Q: What does GGA-PBE give for Na₃AgH₄O₄ in #8 (remark: doubtful: it includes the strain energy of another functional's geometry)?
A: The formation energy per atom is -1.1 eV atom⁻¹.

Task: estimate the PBE+U result for Na2CrGe3O9 in P1.
Answer: formation energy per atom -2.1 eV atom⁻¹

Task: estimate the DFT-LDA result for Mg₃SeTe₂ in #21 (remark: doubtful: it includes the strain energy of another functional's geometry).
Answer: formation energy per atom -0.9 eV atom⁻¹

Task: estimate the SevenNet-l3i5 (machine-learned potential) result for La₂AuO₄ in #139.
Answer: formation energy per atom -2.5 eV atom⁻¹

Task: estimate the PET-OMat-S (machine-learned potential) result for EuAu₃ in #225.
Answer: formation energy per atom -0.6 eV atom⁻¹

Q: What does GGA-PBEsol give for Sr-åkermanite (Sr2MgSi2O7) in P-421m?
A: The formation energy per atom is -3.1 eV atom⁻¹.
As measured, it has a formation enthalpy of -921.74 kcal/mol (298 K).

Q: What does DFT-LDA give for NaNbN₂ in #166 (remark: doubtful: it includes the strain energy of another functional's geometry)?
A: The formation energy per atom is -1.1 eV atom⁻¹.

Task: estimate the DFT-LDA result for ordered Ge₀.₇₅Si₀.₂₅ in #8 (remark: doubtful: it includes the strain energy of another functional's geometry).
Answer: formation energy per atom 0.0 eV atom⁻¹

Q: What does MACE-MPA-0 (machine-learned potential) give for MnPtSb in P42/mmc?
A: The formation energy per atom is -0.3 eV atom⁻¹.

Q: What does GGA-PBEsol give for GeC₃O₈ in #5?
A: The formation energy per atom is -1.2 eV atom⁻¹.

Q: What does PET-MAD-S 1.6 (machine-learned potential) give for NbMoN₂ in #156?
A: The formation energy per atom is -0.6 eV atom⁻¹.

Task: estimate the BLYP result for B2 IrAl in Pm-3m (remark: doubtful: it includes the strain energy of another functional's geometry).
Answer: formation energy per atom -0.9 eV atom⁻¹
In the lab, it shows a formation enthalpy of -185.5 kJ/mol, or -0.9613 eV/atom (powder, direct synthesis calorimetry).

Task: estimate the GGA-PBEsol result for Cd₃SSeTe in #156.
Answer: formation energy per atom -0.4 eV atom⁻¹

Task: estimate the MACE-MPA-0 (machine-learned potential) result for Li4CaN2 in I41/amd.
Answer: formation energy per atom -0.5 eV atom⁻¹

Q: What does PBE+SOC give for AuAg in #187 (remark: doubtful: it includes the strain energy of another functional's geometry)?
A: The formation energy per atom is 0.0 eV atom⁻¹.
In the lab, Ag0.5Au0.5 (alloy, Fm-3m) shows a formation enthalpy of -0.95 kcal/mol, or -0.0412 eV/atom (solid solution).

Task: estimate the GGA-PBEsol result for MoAg in #166.
Answer: formation energy per atom 0.5 eV atom⁻¹

Task: estimate the GGA-PBE result for ScInAlN₃ in #15.
Answer: formation energy per atom -0.8 eV atom⁻¹

Task: estimate the MS2 result for AuCuNiSn in #31 (remark: doubtful: it includes the strain energy of another functional's geometry).
Answer: formation energy per atom -0.1 eV atom⁻¹

Q: What does MACE-MPA-0 (machine-learned potential) give for Co₃PdGeSi₃ in #6?
A: The formation energy per atom is -0.5 eV atom⁻¹.

Task: estimate the GGA-PBEsol result for NbN in #225.
Answer: formation energy per atom -1.2 eV atom⁻¹
Experiment gives NbN (phase not stated) a formation enthalpy of -246.7 kJ/mol (298 K).

Q: What does WC give for ZrNb₃O₈ in #47 (remark: doubtful: it includes the strain energy of another functional's geometry)?
A: The formation energy per atom is -2.9 eV atom⁻¹.

Q: What does GGA-PBEsol give for In2AlGaSe6 in P1?
A: The formation energy per atom is -0.6 eV atom⁻¹.

Q: What does r²SCAN give for InGaNSb in #156 (remark: doubtful: it includes the strain energy of another functional's geometry)?
A: The formation energy per atom is 0.0 eV atom⁻¹.

Task: estimate the GGA-PBEsol result for ordered In₀.₇₅Ga₀.₂₅P₀.₅As₀.₅ in #156.
Answer: formation energy per atom -0.2 eV atom⁻¹